Computed values

We ran MACE-MPA-0 (machine-learned potential) on SnGe (R3m) (-1.6% biaxial strain in the (0001) plane) and found that its E_strain is 3.807 meV atom⁻¹ and its average in-plane stress (σ_xx + σ_yy)/2 (tensile > 0) is -1.357 GPa.
When hexagonal-diamond Ge (P63/mmc) (-1% biaxial strain in the (0001) plane) is calculated with PET-OMat-S (machine-learned potential), the lowest zone-centre optic mode frequency (negative when imaginary) is 52.79 cm^-1.
When CuO (cupric oxide) (P4_2/mmc, No. 131) (+4.5% biaxial strain in the (100) plane, other dimensions held) is calculated with PBE+D2, the near-Fermi-level density of states (DOS, window half-width ≈ 0.2 eV) is 0.577 states/eV per atom and the mean magnitude of the group velocity on the Fermi surface is 2.860 10⁵ m/s.
When CdHgSSe (R3m, No. 160) (+1.6% uniaxial strain along [0001]) is calculated with HSEsol, the computed lowest direct band-gap energy E_dir is 0.639 eV.
We ran GGA-PBE on MgZnGe2O6 (Cm) and found that its volume per atom is 11.5 Å³ per atom.
We ran GGA-PBEsol on CoPt (Pm-3m, No. 221) (remark: doubtful: the cell is unstable against strain in DFT) and found that its C11 is 130.4 GPa, its C12 is 298.9 GPa and its C44 is 143.5 GPa.
We ran MACE-MPA-0 (machine-learned potential) on rock salt hafnium carbide (Fm-3m, No. 225) (-1% uniaxial strain along [001]) and found that its volume per atom is 12.5 Å³ per atom.
When Cd2ZnCl6 (P-3m1, No. 164) (+3% uniaxial strain along [11-20]) is calculated with PBE+D4, the CBM effective mass is 0.37 m_e.
When ordered In0.4Al0.6N (R3m, No. 160) (-1% biaxial strain in the (0001) plane) is calculated with GGA-PBEsol, the lattice constant a is 3.225 Å, the c-axis lattice parameter is 40.66 Å, the mass density is 5.178 g/cm^3, the mean NN distance is 1.927 Å, the shortest bond length from Al to its first coordination sphere is 1.856 Å and the longest Al–neighbour distance in the first coordination sphere is 1.957 Å.
We ran HSE06@PBE on GeBi4Te7 (P-3m1, No. 164) (at 3 GPa) (remark: doubtful: the step to a band edge, which was taken from another method's bands, may not hold here) and found that its computed band-gap energy is 0.48 eV. Measurements on GeBi4Te7 (P-3m1) at ambient pressure find a band gap of 0.21 eV (electrical resistivity).
We ran GGA-PBEsol on Bi2ScAlO6 (P-6m2, No. 187) and found that its CBM effective mass is 0.29 m_e.
When Sc3AlO6 (Pm) is calculated with SevenNet-l3i5 (machine-learned potential) (remark: without LO-TO splitting), the ω_max(Γ) is 718 cm^-1.
We ran GGA-PBEsol on wurtzite MgO (P63mc) (+2.4% uniaxial strain along [0001]) and found that its volume per atom is 12.0 Å³ per atom. As measured, unstrained MgO (Fm-3m) has a volume of 9.33 Å³/atom (298 K, diffraction).
We ran GGA-PBEsol on Pd3Fe (C2/m, No. 12) and found that its near-Fermi-level density of states (DOS, window half-width ≈ 0.2 eV) is 0.952 states/eV per atom, its mean magnitude of the group velocity on the Fermi surface is 3.250 10⁵ m/s, its degree of spin polarisation around E_F is -60.38 % and its highest spin moment of any atom is 3.131 μB. When Pd3Fe (ordered, Pm-3m) is measured, the ordered moment is 3.1 μB (for Fe).
We ran PBE+U on Sr3NiRuO6 (R-3c) and found that its highest spin moment of any atom is 1.760 μB.
We ran GGA-PBEsol on Sr2TiMnO6 (P4/mmm, No. 123) (-1.2% uniaxial strain along [110]) (remark: not the ground state) and found that its volume per atom is 11.2 Å³ per atom.
We ran PBE+D3(BJ) on W4S7Se (P3m1) (+0.8% biaxial strain in the (0001) plane) and found that its volume per atom is 18.0 Å³ per atom.
We ran PET-MAD-S 1.6+D3(BJ) (machine-learned potential) on ordered ZnSe0.5S0.5 (P-4m2, No. 115) and found that its G_H is 32.08 GPa, its E_Hill is 83.53 GPa, its C11 is 121.4 GPa, its C12 is 32.41 GPa, its C13 is 57.05 GPa and its C33 is 96.14 GPa.
When CdHgSTe (Pmm2, No. 25) (+2% biaxial strain in the (001) plane) is calculated with GGA-PBE, the computed band-gap energy is 0.00 eV.
When InGa5P6 (Cm, No. 8) is calculated with LDA, the CBM effective mass is 0.12 m_e.
We ran GFN1-xTB (tight binding) on NiAs-type beryllium telluride (P6_3/mmc, No. 194) and found that its volume per atom is 17.8 Å³ per atom.
We ran GGA-PBEsol on ordered Al0.5Ga1.5O3 (R3, No. 146) and found that its mass density is 5.861 g/cm^3, its mean NN distance is 1.907 Å, its lattice constant a is 4.944 Å, its c-axis lattice parameter is 13.34 Å and its average distance from the Ga site to its 6 nearest neighbors is 2.003 Å.
When VSiC2 (P3m1, No. 156) is calculated with PET-MAD-S 1.6 (machine-learned potential), the bulk modulus K is 211 GPa.
We ran GGA-PBE on FeNi2Pb2 (Pnma) and found that its volume per atom is 17.1 Å³ per atom.